PBE0@PBE predicts that MgO$_8$W$_2$Zn (space group P2) has a calculated band gap of 5.56 eV.
LDA (VWN) predicts that ZrO2 (space group Pca21) has a calculated band gap of 3.81 eV. In experiments on ZrO2 (phase not stated), the band gap is 5.8 eV (indirect).
PBEsol+D3(BJ) predicts that ClHNa$_2$ (space group R$\bar{3}$m) (+1% biaxial strain in the (10-10) plane) has a calculated band gap of 3.98 eV.
DFT (r2SCAN) gives B$_2$CuO$_6$Pb$_2$ (space group R$\bar{3}$m) (at 12 GPa) a calculated band gap of 0.00 eV.
rev-vdW-DF2 gives AsB$_2$N (space group P$\bar{6}$m2) a calculated band gap of 0.39 eV.
PBE0 predicts that indium monoarsenide (-2.4% biaxial strain in the (001) plane) has a calculated band gap of 0.49 eV. Experiment gives unstrained InAs (F-43m) a band gap of 0.36 eV.
rSCAN gives zinc-blende BeS (space group F-43m) (+0.75% uniaxial strain along [001]) a calculated band gap of 3.55 eV. Measurements on unstrained BeS (F-43m) find a band gap of 5.5 eV.
hybrid DFT (HSE06) gives CuInS2 (space group P63/mmc) a calculated band gap of 1.98 eV. Experimentally, CuInS2 (I-42d) has a band gap of 1.5 eV (optical absorption and thermoreflectance).